{"compound": "NiMnLaP2", "space_group": "P4/nmm", "method": "r²SCAN+rVV10", "formation energy [eV/atom]": -1.07}
{"compound": "HgO", "space_group": "Pccn", "method": "r²SCAN+rVV10", "net magnetization [μB per atom]": 0.00}
{"compound": "body-centered cubic germanium", "space_group": "Im-3m", "method": "r2SCAN", "net magnetization [μB per atom]": 0.00}
{"compound": "AlCaBaF7", "space_group": "C2/m", "method": "HSE06", "calculated energy gap [eV]": 9.58}
{"compound": "rock-salt lead selenide", "method": "PBE", "atomic volume [Å³ per atom]": 30.1, "experiment": "volume = 28.71 Å³/atom (diffraction)"}
{"compound": "lead fluorosilicate", "space_group": "R-3m", "method": "PBE", "calculated smallest direct gap [eV]": 5.93}
{"compound": "GaNi2OF5", "space_group": "I41md", "system": "element: Ni", "method": "r²SCAN+U+V", "mean Hubbard parameter U from r2SCAN linear-response calculations [eV]": 6.52, "mean linear-response V (metal–ligand, r2SCAN) [eV]": 0.97}
{"compound": "AlNa3P2", "space_group": "Ibam", "method": "HSEsol", "formation energy [eV/atom]": -0.58}